Calculated properties

At the BEEF-vdW level, Be4 Fe1 Ge1 in F-43m, #216 shows a formation energy from the elements of -0.05 eV/atom.
According to r2SCAN meta-GGA, Mg4 Pd1 Zn2 in R-3m, #166 has a formation energy from the elements of -0.24 eV/atom.
At the DFT (PBEsol) level, Mg4 Nb2 O9 in P63/m, #176 shows a formation energy from the elements of -2.77 eV/atom. Experimentally, Mg4 Nb2 O9 (P-3c1) has a formation enthalpy of -4424 kJ/mol (powder, DSC heat of reaction of MgO with Nb2O5).
At the PET-OMAD-S+D3(BJ) (machine-learned potential) level, WSeS (tungsten sulfoselenide) in Imm2, #44 shows a formation energy from the elements of -0.80 eV/atom.
At the DFT-LDA level, S2 Se2 V1 Zr1 in P-3m1, #164 (remark: doubtful: it includes the strain energy of another functional's geometry) shows a formation energy from the elements of -1.21 eV/atom.
According to PET-OMat-S (machine-learned potential), Ni1 Ta1 in Pm-3m, #221 has a formation energy from the elements of -0.09 eV/atom.
At the revTPSS level, Be1 K1 P1 in P63/mmc, #194 shows a formation energy from the elements of -0.44 eV/atom.
According to SevenNet-l3i5 (machine-learned potential), F5 O1 Ti2 in Imm2, #44 has a formation energy from the elements of -3.39 eV/atom.
At the r2SCAN meta-GGA level, CuRhF6 in P-3 (remark: doubtful: the run may have ended in a false, metastable or unconverged electronic or spin state) shows a formation energy from the elements of -1.72 eV/atom.
According to rev-vdW-DF2, As7 Bi1 Se12 in Pm, #6 (remark: doubtful: it includes the strain energy of another functional's geometry) has a formation energy from the elements of -0.10 eV/atom.
At the MACE-MPA-0 (machine-learned potential) level, Ba2Pd3P3 in Immm shows a formation energy from the elements of -0.84 eV/atom.
According to r2SCAN meta-GGA, Ag4 Cu5 Ru1 in P3m1, #156 (remark: doubtful) has a formation energy from the elements of 0.18 eV/atom.
At the HSE06 hybrid DFT level, TaNi2Al5 in I4/mmm shows a formation energy from the elements of -0.53 eV/atom.
At the vdW-DF-C09 level, La2 Li1 O6 Ta1 in P21/c, #14 (remark: doubtful: it includes the strain energy of another functional's geometry) shows a formation energy from the elements of -3.43 eV/atom.
At the optPBE-vdW level, C4 Ti3 W3 in P3m1, #156 shows a formation energy from the elements of -0.24 eV/atom.
At the rev-vdW-DF2 level, I6 Sn1 Sr2 in R-3m, #166 shows a formation energy from the elements of -1.62 eV/atom.
At the HSE06 hybrid DFT level, Ca2CuInO3S in P4/nmm shows a formation energy from the elements of -1.89 eV/atom.
According to PET-OMAD-S (machine-learned potential), As1 Ga3 P4 Sb2 in R3m, #160 has a formation energy from the elements of -0.06 eV/atom.
At the PET-OMat-S (machine-learned potential) level, Ge2 Ni2 Ru5 Si2 in P3m1, #156 shows a formation energy from the elements of -0.20 eV/atom.
According to MACE-MPA-0 (machine-learned potential), Co3 Ni4 W1 in I4/mmm, #139 has a formation energy from the elements of -0.01 eV/atom.
According to MACE-MPA-0 (machine-learned potential), HgB2GeO6 in R-3 has a formation energy from the elements of -1.88 eV/atom.
At the SCAN+rVV10 level, C6 Fe2 Y1 in P-31m, #162 (remark: doubtful: the cell's symmetry or starting geometry may have kept it from a lower structure) shows a formation energy from the elements of 1.16 eV/atom.
At the r2SCAN+D3(BJ) level, Hf2ZrSn2Se10 in P-3m1 shows a formation energy from the elements of -1.12 eV/atom.
At the PET-OMat-S (machine-learned potential) level, Mg2ScN in R-3m shows a formation energy from the elements of -0.32 eV/atom.
At the DFT (PBEsol) level, FePt (iron platinum) in Amm2, #38 shows a formation energy from the elements of -0.11 eV/atom. When FePt (P4/mmm) is measured, the formation enthalpy is -45.9 kJ/mol (give or take 0.02).
At the HSE06 hybrid DFT level, Ag1 I4 Li2 Na1 in Ama2, #40 shows a formation energy from the elements of -1.19 eV/atom.
At the BEEF-vdW level, Lu6ZnAl5 in Cmmm (remark: doubtful: it includes the strain energy of another functional's geometry) shows a formation energy from the elements of -0.36 eV/atom.
At the OFR2 level, Ca2 Hf1 Ir4 Sc3 in C222, #21 (remark: doubtful: it includes the strain energy of another functional's geometry) shows a formation energy from the elements of -0.76 eV/atom.
At the PET-OMat-S (machine-learned potential) level, In4B2P5Sb in P3m1 shows a formation energy from the elements of 0.17 eV/atom.
At the DFT (PBEsol) level, Co2 Ni7 Pt2 in C2/m, #12 shows a formation energy from the elements of -0.03 eV/atom.
At the PET-MAD-S 1.6 (machine-learned potential) level, Ti6IrCu in I4/mmm shows a formation energy from the elements of -0.32 eV/atom.
At the r2SCAN+D3(BJ) level, S4 Se2 V2 W1 in P3m1, #156 shows a formation energy from the elements of -0.92 eV/atom.